DFT results

CsAlH2 in Cmcm, no. 63; r2SCAN; average volume per atom: 24 A^3/atom
Mn4Fe2PbSi in P-4m2, no. 115; PET-OMat-S (machine-learned potential); average volume per atom: 13 A^3/atom
tetragonal KNbO3; r2SCAN; average volume per atom: 13 A^3/atom; vs lab value: volume = 12.98 Å³/atom (diffraction)
rhombohedral CdSnO3; HSE06; average volume per atom: 13 A^3/atom
V4Au2CN in P-3m1, no. 164; PET-OMat-S (machine-learned potential); average volume per atom: 13 A^3/atom
Pb2SeTe in P4/nmm, no. 129; r2SCAN; average volume per atom: 32 A^3/atom
CaScInO4 in Cmc21, no. 36; SevenNet-0 (machine-learned potential); average volume per atom: 13 A^3/atom
HgPb3Te4 in Pm-3m, no. 221; LDA; average volume per atom: 31 A^3/atom
ZnCdAs2O7 in P1, no. 1; MACE-MPA-0 (machine-learned potential); average volume per atom: 13 A^3/atom
KSnH in P21/m, no. 11; HSE06; average volume per atom: 28 A^3/atom
V6GaNi in Pm-3; PBEsol; average volume per atom: 13 A^3/atom
LaCoN3 in P-1, no. 2; HSE06; average volume per atom: 15 A^3/atom